With r2SCAN, we obtain for Cu₁₆Se₃₂Si₈Sr₇Yb (C2) a density of 5.04 g/cm³, an energy above competing phases of 43 meV/atom and a cohesive energy of 3.89 eV/atom.
Calculations on the (100) surface of IrAl5 (I4/mcm) with r2SCAN yield a surface energy of 1.4 J/m².
With r2SCAN+rVV10, we obtain for MgZr₃ (Pm3̄m) a net magnetic moment of 0.0 μB per atom.
Calculations on the (001) CuEr₄Pd₃ surface (Pmm2) with r2SCAN yield a surface energy of 1.1 J/m².
With HSE06, we obtain for Bi₂₄OsS₄₈Sb₇ (P1) a calculated band gap of 1.2 eV.
With r2SCAN+rVV10, we obtain for the (211) Sn₁₅Te₁₆V surface (Im3̄m) a surface energy of 0.4 J/m².
With r2SCAN+U+rVV10, we obtain for the (101) Ba₂CuO₄Sc surface (P4/mmm) a surface energy of 1.1 J/m².
With r2SCAN, we obtain for NaO₄Ti₂ (Pnma) an elongation of the equilibrium shape of 1.14, a flatness of the equilibrium shape of 1.09, a share of the equilibrium shape on its main form of face of 27 %, a mean surface energy of the equilibrium shape of 1.022 J/m², a formation energy of a 5 nm particle of -2.943 eV per atom and a sphericity of the equilibrium shape of 0.92.
With HSE06, we obtain for ScSF (Cmcm) a calculated band gap of 3.1 eV.
With r2SCAN+rVV10, we obtain for C₆Ni₂O₉P₂ (P4̄3m) a net magnetic moment of 0.0 μB per atom.
Calculations on the (100) Bi₂Ir surface (P2₁/c) with r2SCAN+rVV10 yield a work function of 4.5 eV.
With HSE06+D3, we obtain for InS (R3m) a calculated least direct gap of 1.67 eV, a calculated band gap with spin-orbit coupling of 1.67 eV, a density of 4.81 g/cm³ and an energy above competing phases of 28 meV/atom. In the lab, InS (Pnnm) shows a density of 5.18 g/cm³. In the lab, InS (orthorhombic, Pnnm) shows a smallest direct gap of 2.58 eV (single crystal, 10 K, optical absorption). In the lab, InS (β, orthorhombic, Pnnm) shows a band gap of 2.07 eV (indirect).